When Sr (Fm-3m) is measured, the shear modulus is 6.03 GPa, the Young's modulus is 16 GPa (fcc), the C11 is 17 GPa (from measured phonon spectra), the C12 is 12.04 GPa (from measured phonon spectra) and the C44 is 9.9 GPa (from measured phonon spectra). According to rev-vdW-DF2, face-centered cubic strontium (remark: doubtful: differences from other cells or methods may come from unequal k-meshes, smearings or other settings) has an isotropic shear modulus μ (Hill approximation) of 6.83 GPa, a Young's modulus E in the Hill approximation of 17.13 GPa, a single-crystal elastic constant C11 of 16.11 GPa, a single-crystal elastic constant C12 of 9.39 GPa and a single-crystal elastic constant C44 of 10.93 GPa.
At the PET-OMat-S (machine-learned potential) level, In2ScAl2N5 (space group R3m, #160) shows an isotropic shear modulus μ (Hill approximation) of 63.05 GPa, a Young's modulus E in the Hill approximation of 165.1 GPa, a single-crystal elastic constant C11 of 243.2 GPa, a single-crystal elastic constant C12 of 94.03 GPa, a single-crystal elastic constant C13 of 80.36 GPa and a single-crystal elastic constant C33 of 306.8 GPa.